Simulation summary

* SrLi2InGe (I4mm): r2SCAN meta-GGA theoretical density 4.013 g cm⁻³, mean nearest-neighbour (NN) spacing 2.781 Å, unit cell dimension a 4.580 Å, cell parameter along the c axis 11.40 Å, avg. NN distance at the Li site (8 neighbors) 3.003 Å
* HgInBr4 (P-1): MACE-MPA-0+D3(BJ) (machine-learned potential) compression modulus 10 GPa
* LaIn2BiTe4 (P2/m): DFT (PBEsol) (remark: doubtful: differences from other cells or methods may come from unequal k-meshes, smearings or other settings) compression modulus 32 GPa
* chalcopyrite magnesium germanium arsenide: HSE06 hybrid DFT average volume per atom 24.6 Å³ per atom
* C7H8N4Te (P2_1): DFT-LDA (remark: doubtful: it includes the strain energy of another functional's geometry) formation energy -0.08 eV per atom
* BiTe (bismuth monotelluride) (Fm-3m): rev-vdW-DF2 average volume per atom 33.7 Å³ per atom [lab value: volume 33.85 Å³/atom (diffraction)]
* C8H8I4 (P2_1/c), +2% uniaxial strain along [010]: rVV10 CBM effective mass 1.85 m0
* CdMg3S2Te2 (R3m): r2SCAN meta-GGA formation energy -1.15 eV per atom
* Rh2Pt7 (P-31m): SevenNet-0 (machine-learned potential) (remark: without LO-TO splitting) top zone-centre optical mode 175 1/cm
* AlSCl (P2_1/m): r2SCAN+D3(BJ) Hill shear modulus 10.36 GPa, Hill-averaged Young's modulus 25.70 GPa, VRH Poisson's ratio 0.240
* Pb (I4/mmm): HSEsol theoretical band gap 0.00 eV [lab value: Pb (phase not stated): band gap 0 eV (a metal, no gap)]
* Cd6Co (R-3): DFT (PBEsol) density of states N(E) averaged over approximately EF ± 0.2 eV 0.585 states/eV per atom, largest atomic spin magnetic moment 0.834 μ_B
* BaTaCoO6 (P312), spins parallel: optB86b-vdW (remark: doubtful: the cell isn't fully relaxed) largest atomic spin magnetic moment 1.208 μ_B
* Ga2In2P3As (I-4m2): DFT (PBEsol) average volume per atom 23.4 Å³ per atom
* ScGeNO2 (Imma), on the lattice of ScTiNO2: PBEsol0 photon energy at which the absorption coefficient reaches 10 μm⁻¹ 4.279 eV, spectral reflectance at 589 nm 17.17 %, refractive index n (λ = 589 nm) 2.415, k at 589 nm 0.000, refractive index n (λ = 193 nm) 2.604, k at 193 nm 1.258
* La2Au6Al (P-3m1): DFT (PBEsol) formation energy -0.67 eV per atom